{"formula": "VAu4", "sg": "I4/m", "case": "(301) surface", "xc": "DFT-r2SCAN", "surface energy γ [J/m2]": 1.20}
{"formula": "orthorhombic LaPtO3", "sg": "Pbcm", "xc": "DFT-r2SCAN", "magnetic moment [μ_B/atom]": 0.00}
{"formula": "tetragonal AgZnGaTe3", "sg": "I-42d", "xc": "derived from HSE06, and from the study of doping limits (r2SCAN, against HSE06's band edges)", "energy difference between the n-type and p-type doping limits [eV]": 0.68}
{"formula": "triclinic Fe9Ti3O16", "sg": "P-1", "xc": "r2SCAN+U", "mass density [g cm⁻³]": 4.84, "energy relative to the most stable decomposition products [meV/atom]": 10}
{"formula": "La2HfSe5", "sg": "Pnma", "xc": "r2SCANh", "cell volume per atom [Å3/atom]": 25.0}
{"formula": "orthorhombic La2Ni", "sg": "Pnma", "xc": "DFT-r2SCAN", "mass density [g cm⁻³]": 6.91, "energy relative to the most stable decomposition products [meV/atom]": 0, "E_coh [eV per atom]": 4.38, "DOS at EF [per eV per atom]": 0.95}
{"formula": "Cd4GeS6", "sg": "Cc", "case": "(201) surface", "xc": "DFT-r2SCAN", "surface energy γ [J/m2]": 0.44}
{"formula": "In2Te2Se", "sg": "Cc", "xc": "DD-RSH-CAM with spin-orbit coupling", "computed VBM–CBM gap [eV]": 1.76}
{"formula": "monoclinic Cd3Te2Se", "sg": "Cc", "case": "neutral Cd vacancy, at the Cd-rich extreme", "xc": "r2SCAN+rVV10", "defect formation energy [eV]": 2.81}
{"formula": "(10-13)-oriented hexagonal YPd2Al surface", "sg": "P6_3/mmc", "xc": "DFT-r2SCAN", "surface energy γ [J/m2]": 1.36}
{"formula": "orthorhombic MoCoB", "sg": "Pnma", "xc": "r2SCAN+rVV10", "mass density [g cm⁻³]": 9.16, "energy relative to the most stable decomposition products [meV/atom]": 2, "E_coh [eV per atom]": 6.16, "DOS at EF [per eV per atom]": 0.26}
{"formula": "La7Ni3", "sg": "P63mc", "experiment": "volume 28.83 Å³/atom (diffraction)", "xc": "DFT-r2SCAN", "cell volume per atom [Å3/atom]": 28.4}